Computed values

Experimentally, Cs2S (Pnma) has a volume of 39.93 Å³/atom (diffraction).
Task: estimate the PBE+D3 result for cesium sulfide in P63/mmc.
Answer: volume per atom 40.1 Å³/atom

Task: estimate the DFT (PBEsol) result for Hg3S2Se in I-4m2.
Answer: volume per atom 26.6 Å³/atom

Q: What does Stillinger-Weber (force field) give for CdZnSSe in Pmc21 (+1.2% uniaxial strain along [010])?
A: The volume per atom is 23.8 Å³/atom.

Q: What does optB88-vdW give for NaNbN2 in R-3m?
A: The volume per atom is 12.1 Å³/atom.

Task: estimate the DFT (PBEsol) result for RhPd in R-3m (+2.25% biaxial strain in the (0001) plane).
Answer: volume per atom 14.5 Å³/atom

Q: What does DFT (r2SCAN) give for Ti3AlN in Pm-3m?
A: The volume per atom is 14.0 Å³/atom.

Task: estimate the DFT (LDA) result for BC2N in P2221 (under uniaxial strain of +1% in the [001] direction).
Answer: volume per atom 5.7 Å³/atom

Task: estimate the DFT (PBEsol) result for Y2ScInN4 in P2/m.
Answer: volume per atom 13.1 Å³/atom

Task: estimate the PET-OMat-S (machine-learned potential) result for TaNb4N5 in P-6m2.
Answer: volume per atom 11.1 Å³/atom

Task: estimate the DFT (LDA) result for D022 niobium trialuminide in I4/mmm.
Answer: volume per atom 15.4 Å³/atom

Experimentally, Nb (Im-3m) has a volume of 18.56 Å³/atom (diffraction).
Q: What does DFT (PBE) give for bcc niobium?
A: The volume per atom is 18.1 Å³/atom.

In experiments on CsCoCl3 (P63/mmc), the volume is 27.09 Å³/atom (diffraction).
Q: What does PET-OMat-S (machine-learned potential) give for cesium cobalt trichloride in P63/mmc?
A: The volume per atom is 28.5 Å³/atom.

Task: estimate the PBE+D3(BJ) result for Ga8Se7S in P3m1.
Answer: volume per atom 24.0 Å³/atom

Task: estimate the SevenNet-l3i5 (machine-learned potential) result for La2ZrN2S2 in P-6m2.
Answer: volume per atom 20.8 Å³/atom

Q: What does PET-OMat-S (machine-learned potential) give for K2AgSbCl6 in Fm-3m?
A: The volume per atom is 30.6 Å³/atom.

Task: estimate the optB88-vdW result for HfSnP2I2 in Pm (ε_biax = -3% in the (100) plane).
Answer: volume per atom 29.7 Å³/atom

Q: What does PET-OMat-S (machine-learned potential) give for Al2AsSb in C222 (under uniaxial strain of -3% in the [100] direction)?
A: The volume per atom is 26.4 Å³/atom.

Q: What does DFT (PBE) give for ZrNbN2 in P4/mmm (ε_biax = -1.2% in the (110) plane)?
A: The volume per atom is 11.2 Å³/atom.

Q: What does MACE-MPA-0 (machine-learned potential) give for Mg2Zn5O7 in R3m?
A: The volume per atom is 12.4 Å³/atom.

Q: What does DFT (PBEsol) give for Ge5Si9 in R3m (ε_biax = -3% in the (0001) plane)?
A: The volume per atom is 19.9 Å³/atom.

Task: estimate the SevenNet-0 (machine-learned potential) result for Fe2PtPd in Cmcm.
Answer: volume per atom 13.8 Å³/atom

Q: What does MACE-MPA-0 (machine-learned potential) give for Mg3Zn5O8 in P3m1 (ordered, space group P3m1, 38% unlike pairs)?
A: The volume per atom is 12.3 Å³/atom.

Task: estimate the DFT (PBE) result for titanium orthosilicate in I41md (ε_biax = -1.5% in the (100) plane).
Answer: volume per atom 9.1 Å³/atom

Task: estimate the PBEsol+D3(BJ) result for lutetium fluoride in P-3m1.
Answer: volume per atom 13.6 Å³/atom

Q: What does DFT (LDA) give for Hg6SSe3Te2 in P3m1?
A: The volume per atom is 29.4 Å³/atom.

Q: What does DFT (PBE) give for GaAlTe3 in C2/m?
A: The volume per atom is 29.6 Å³/atom.

Q: What does SevenNet-0 (machine-learned potential) give for Ca2BeF6 in Immm?
A: The volume per atom is 12.3 Å³/atom.

Experiment gives IrMn (P4/mmm) a volume of 13.53 Å³/atom (diffraction).
Task: estimate the SevenNet-l3i5 (machine-learned potential) result for IrMn in P4/mmm.
Answer: volume per atom 13.0 Å³/atom

Q: What does PET-MAD-S 1.6 (machine-learned potential) give for Sn5Se2Te3 in R-3m (under uniaxial strain of +1.2% in the [0001] direction)?
A: The volume per atom is 30.5 Å³/atom.

Experimentally, unstrained MnTe (Fm-3m) has a volume of 26.73 Å³/atom (diffraction).
Q: What does DFT (PBEsol) give for manganese telluride in P63/mmc (ε_biax = -0.5% in the (0001) plane)?
A: The volume per atom is 21.0 Å³/atom.

Task: estimate the GFN1-xTB (tight binding) result for Sn5SiGe6 in P31m (+1% biaxial strain in the (0001) plane).
Answer: volume per atom 27.5 Å³/atom

Q: What does PBE+D3(BJ) give for ScVTe4 in P-6m2?
A: The volume per atom is 26.0 Å³/atom.